At the EAM (force field) level, PdPt2Ni8 intermetallic [C2/m, #12] shows a bulk modulus of 192 GPa.
At the GGA-PBEsol level, Ti2MnPt2CuSn2 [P-4m2, #115] shows a bulk modulus of 145 GPa.
According to MACE-MPA-0 (machine-learned potential), InCo2AsP [Fmm2, #42] (remark: doubtful: it relaxed to a cell whose proportions differ from the given one's by over 8%) has a bulk modulus of 83 GPa.
According to r²SCAN, MgTi3Ir2NiIn2 [Amm2] has a bulk modulus of 150 GPa.
At the DFT-LDA level, ZrS2 [R-3m] shows a bulk modulus of 42 GPa. When ZrS2 (P-3m1) is measured, the bulk modulus is 32.7 GPa (powder, synchrotron XRD without pressure medium).
At the SevenNet-0 (machine-learned potential) level, Rb2ZnF2I2 [I4/mmm, #139] shows a bulk modulus of 13 GPa.
According to PET-OMat-S (machine-learned potential), the rubidium gold hafnium telluride Rb2Au2HfTe4 [C2/m, #12] has a bulk modulus of 25 GPa.
According to HSE, BaLuTe2F [P4/mmm, #123] has a bulk modulus of 49 GPa.
According to MACE-MPA-0 (machine-learned potential), Zr4TiCrN6 [C2/m] has a bulk modulus of 220 GPa.
At the PET-OMat-S (machine-learned potential) level, Hf2CrRh intermetallic [P4/mmm, #123] shows a bulk modulus of 155 GPa.
At the PET-OMat-S (machine-learned potential) level, Ta2HfSiC4 [P3m1] (on the lattice of Ta2TiSiC4) shows a bulk modulus of 220 GPa.
At the r²SCAN level, the bismuth thallium iron oxide BiTl2FeO6 [R3, #146] (remark: not the ground state) shows a bulk modulus of 141 GPa.
According to PET-OMat-S (machine-learned potential), the tungsten platinum germanide WPtGe [Pnma, #62] has a bulk modulus of 218 GPa.
At the GGA-PBEsol level, Al3PO7 [R3m, #160] shows a bulk modulus of 179 GPa.
At the rigid-ion Morse (force field) level, the barium strontium aluminum oxide BaSrAl4O8 [P-31m, #162] shows a bulk modulus of 97 GPa.
At the r²SCAN level, BaPbHgO2Cl2 [Cm, #8] shows a bulk modulus of 36 GPa.
According to GGA-PBEsol, Co2Pt2Ni3Al7 [P4/mmm] (on the lattice of Ir2Pt2Ni3Al7) has a bulk modulus of 149 GPa.
At the SevenNet-0 (machine-learned potential) level, Lu2Pt2In intermetallic [P4/mbm, #127] shows a bulk modulus of 107 GPa.
According to PET-MAD-S 1.6 (machine-learned potential), the thallium indium sulfide TlInS [C2/m, #12] has a bulk modulus of 26 GPa.
According to GGA-PBEsol, Cs5CoSeO2 [P4/mmm, #123] has a bulk modulus of 21 GPa.
According to MACE-MPA-0 (machine-learned potential), the silver magnesium indium telluride AgMgInTe3 [Cm, #8] has a bulk modulus of 34 GPa.
At the PET-OMat-S (machine-learned potential) level, Pb2SiGe2 [R3m, #160] shows a bulk modulus of 40 GPa.
At the MACE-MPA-0+D3(BJ) (machine-learned potential) level, LiH3NBr [P21, #4] shows a bulk modulus of 18 GPa.
According to PET-OMat-S (machine-learned potential), the sodium lithium calcium bromide NaLiCa2Br6 [R3, #146] has a bulk modulus of 21 GPa.
According to PET-OMAD-S (machine-learned potential), Ta5Hf3 intermetallic [P4/mmm, #123] has a bulk modulus of 127 GPa.
At the PET-OMat-S (machine-learned potential) level, MnNi5Ga6 [Immm] (remark: not the ground state) shows a bulk modulus of 140 GPa.
At the PET-OMat-S (machine-learned potential) level, La6InGa2 intermetallic [P-62m, #189] shows a bulk modulus of 39 GPa.
According to MACE-MPA-0 (machine-learned potential), Ta2Nb4FeIr [Pm] has a bulk modulus of 207 GPa.
At the GGA-PBEsol level, WOs2Ga intermetallic [P4/mmm, #123] shows a bulk modulus of 313 GPa.
At the HSE level, YFe [P63/mmc] shows a bulk modulus of 96 GPa.
At the GGA-PBEsol level, Sc4CoAu2Ga intermetallic [R-3m, #166] shows a bulk modulus of 112 GPa.
According to r²SCAN, CoCu7 intermetallic [Fm-3m, #225] (remark: not the ground state; doubtful) has a bulk modulus of 161 GPa.